First-principles data

Ga8PAs7 [Pmm2] by DD-RSH-CAM -> calculated largest spacing between adjacent energy levels near the Fermi level 1.455 eV, calculated energy of the lowest unoccupied state relative to the highest occupied state 1.455 eV
Pb2ScLiO6 [R3] by B3PW91 -> calculated largest spacing between adjacent energy levels near the Fermi level 2.556 eV, calculated energy of the lowest unoccupied state relative to the highest occupied state 2.556 eV
ZnAl4O7 [C2/c], neutral Zn-on-Al antisite (site 2 of 2), 48-atom cell by r²SCAN (remark: doubtful: the cell isn't fully relaxed) -> total magnetic moment per cell 1 μ_B, maximum site-projected spin moment 0.267 μ_B
TaNbSn4 [I4/mcm], As substituting for Sn, 1 in 16 by r²SCAN -> unit-cell edge length a 6.861 Å, length of lattice vector c 11.38 Å, doped-site bond distance d_avg, averaged over the 13 nearest neighbours 3.276 Å, atomic volume change ΔΩ/Ω0 -1.406 %
GaTi6Si [P-6m2], neutral Ga on the Ti site (site 1 of 2), 24-atom supercell, referenced to the pure elements by GGA-PBEsol -> E_f -0.04 eV
SnSi6C4Ge3 [P1], Al substituting for Si (site 1 of 6), 1 out of 18 by r²SCAN -> unit-cell edge length a 3.478 Å, cell parameter along the b axis 3.478 Å, length of lattice vector c 20.69 Å, doped-site bond distance d_avg, averaged over the 3 nearest neighbours 2.198 Å, atomic volume change ΔΩ/Ω0 0.304 %
MgAu2F8 [P21/c], Ag substituting for Mg, 1 in 4 by HSE -> calculated energy of the lowest unoccupied state relative to the highest occupied state 2.234 eV, total magnetic moment per cell 1 μ_B, maximum site-projected spin moment 0.663 μ_B
Al10Cu2Mo3W [Cmmm], neutral Mo on the Al site (next to 6 Al, 2 Cu, 2 Mo and 2 W), 32-atom supercell, referenced to the pure elements by HSE (remark: doubtful: it includes the strain energy of another functional's geometry) -> E_f 2.55 eV
Sn3Ge5 [Pmm2], Al substituting for Sn (site 1 of 3), 1 out of 12 by r2SCAN+D3(BJ) -> mean density of states in a window of roughly ±0.4 eV centred on EF 0.135 states/eV per atom
(010)-oriented GaAuAg2F6 surface [C2/m], 8.5 Å thick film by HISS -> calculated Eg 4.02 eV
(101)-oriented Cu4NiIr surface [P4/mmm], 10.1 Å thick film by r²SCAN -> electron work function 4.73 eV
Tl2PdBr4Cl2 [I4/mmm] by PET-MAD-S 1.6 (machine-learned potential) -> Voigt–Reuss–Hill shear modulus 8.55 GPa, polycrystalline Young's modulus (Hill) 22.10 GPa, Γ-point frequency of the computational cell's topmost phonon branch 332.1 cm^-1, Poisson's ratio from the Hill-averaged bulk and shear moduli 0.292, longitudinal acoustic velocity (polycrystalline average) 2.241 km/s, transverse acoustic velocity vT in polycrystalline form 1.215 km/s
15R-SiC, Mo substituting for Si (site 5 of 5), with 2.86% molybdenum by GGA-PBEsol -> calculated energy of the lowest unoccupied state relative to the highest occupied state 0.437 eV
In2ZnS2Se2 [P1], Cl substituting for S (site 2 of 2), 1 out of 10 by HSE -> calculated largest spacing between adjacent energy levels near the Fermi level 2.013 eV, calculated energy of the lowest unoccupied state relative to the highest occupied state 0.000 eV
ZnCo3 [P-6m2] by LDA -> net spin moment 1.02 μB/atom
BaMnS2O8 [R-3] by AK13 -> maximum site-projected spin moment 4.699 μ_B
beta-Lu2Si2O7, Re substituting for Si, 1 out of 6 by MACE-MPA-0 (machine-learned potential) -> ΔE_sub 6.86 eV
(100)-oriented Na5HCl4 surface [I4/mmm], 3.9 Å thick film by HSE -> z_max − z_min of the slab's atomic positions 2.644 Å, min. internuclear distance 2.282 Å
(110)-oriented PdPtSc2 surface [Fm-3m], 6.9 Å thick film by GGA-PBEsol -> surface energy 1.35 J/m²
Zn2Mg2Ca3, (100) thin film, ~11 Å thick, indexed on the ordered crystal's axes, outermost Mg replaced by In by HISS -> electron work function 3.52 eV
wolframite TaInO4 [P2/c], Zn substituting for In, 1 out of 4 by GGA-PBEsol -> total magnetic moment per cell 1 μ_B, maximum site-projected spin moment 0.102 μ_B
Cs2TlRuF6 [Fm-3m], (110) surface, 13.0 Å film by HSE (remark: doubtful) -> calculated minimum vertical band gap 2.254 eV
Al2Fe3Si3 [P-1], C substituting for Si (7-fold site), with 4.17% carbon by HSE -> calculated largest spacing between adjacent energy levels near the Fermi level 1.066 eV, calculated energy of the lowest unoccupied state relative to the highest occupied state 1.066 eV; vs experiment: undoped Al2Fe3Si3 (P-1): band gap 0.18 eV (polycrystal, Arrhenius plot of resistivity)
NiPt2Co3Si3 [P3m1] by SevenNet-0 (machine-learned potential) -> C44 40.96 GPa, Poisson's ratio from the Hill-averaged bulk and shear moduli 0.393, longitudinal acoustic velocity (polycrystalline average) 4.973 km/s, transverse acoustic velocity vT in polycrystalline form 2.085 km/s, elastic Debye temperature θD 294.7 K
AlZnAsSe [R3m] by GGA-PBEsol (remark: without LO-TO splitting) -> top zone-centre optical mode 364 cm^-1
SnIn2ZnO6 [R3], neutral In interstitial, 40-atom simulation cell by HSE -> calculated largest spacing between adjacent energy levels near the Fermi level 1.508 eV, calculated energy of the lowest unoccupied state relative to the highest occupied state 0.000 eV
SrB2MnO6 [R-3], N substituting for O, 1 out of 24 by WC (remark: doubtful: it includes the strain energy of another functional's geometry) -> ΔE_sub 4.10 eV
(100)-oriented Ni5RhTi6 surface [C2/m], 6.4 Å thick film by BEEF-vdW (remark: doubtful: it includes the strain energy of another functional's geometry) -> surface energy 1.90 J/m²
BaNbRhO6 [P312], (11-20) surface, 5.3 Å film by r²SCAN -> ionization energy 6.02 eV
(010)-oriented Ge2STe surface [P21/m], 4.0 Å thick film by HSE -> mean nearest-neighbor separation 2.504 Å, z_max − z_min of the slab's atomic positions 2.025 Å, min. internuclear distance 2.382 Å
(010)-oriented Y2MgTe4 surface [C2/m], 10.6 Å thick film by r²SCAN -> ionization energy 5.37 eV
(010)-oriented Al4AuPtBa2 surface [Amm2], 10.7 Å thick film by r²SCAN -> mean nearest-neighbor separation 2.719 Å, z_max − z_min of the slab's atomic positions 8.759 Å, min. internuclear distance 2.470 Å